{"formula": "Zn2Ge2AsP3", "sg": "No. 5", "xc": "r²SCAN", "theoretical bandgap [eV]": 1.3}
{"formula": "Al3GaO6", "sg": "No. 8", "xc": "PBEsol", "theoretical bandgap [eV]": 3.8, "expt.": "Al3GaO6 (alloy, R-3c): band gap = 7.88 eV (film, XPS energy-loss onset)"}
{"formula": "AsSbSTe2", "sg": "No. 160", "case": "sheet, 1 layer", "xc": "LDA", "theoretical bandgap [eV]": 0.8}
{"formula": "InOCl", "sg": "No. 59", "case": "sheet, 1 layer", "xc": "PBE+D3(BJ)", "theoretical bandgap [eV]": 2.7}
{"formula": "(001)-oriented SnS2 surface", "sg": "No. 227", "case": "10.4 Å film", "xc": "HSE06@PBE", "theoretical bandgap [eV]": 1.8, "expt.": "bulk SnS2 (2H, P-3m1): band gap = 2.2 eV (indirect)"}
{"formula": "Zr3RhCu2", "sg": "Cmmm", "case": "(100) surface, 4.5 Å film", "xc": "PBEsol", "theoretical bandgap [eV]": 0.0}
{"formula": "MgZnO2", "sg": "No. 156", "xc": "PBE+D3", "theoretical bandgap [eV]": 1.7, "expt.": "Mg0.5Zn0.5O (alloy): band gap = 4.5 eV (film, metastable solid solution)"}
{"formula": "(010)-oriented Ga2AsP surface", "sg": "No. 8", "case": "17.6 Å film", "xc": "PBEsol", "theoretical bandgap [eV]": 1.1, "expt.": "bulk GaP0.5As0.5 (alloy, F-43m): band gap = 2.05 eV"}
{"formula": "(11-20)-oriented CoCuSi4 surface", "sg": "No. 166", "case": "7.7 Å film", "xc": "BLYP", "theoretical bandgap [eV]": 0.0}
{"formula": "CdZnO2", "sg": "No. 8", "xc": "HSE06", "theoretical bandgap [eV]": 1.4}
{"formula": "(100)-oriented monoclinic CoGe surface", "case": "11.4 Å film", "xc": "PBEsol", "theoretical bandgap [eV]": 0.0, "expt.": "bulk CoGe (P213): band gap = 0 eV (metallic, no gap)"}
{"formula": "tetragonal zircon BiVO4", "sg": "I41/amd", "xc": "HSEsol", "theoretical bandgap [eV]": 3.6}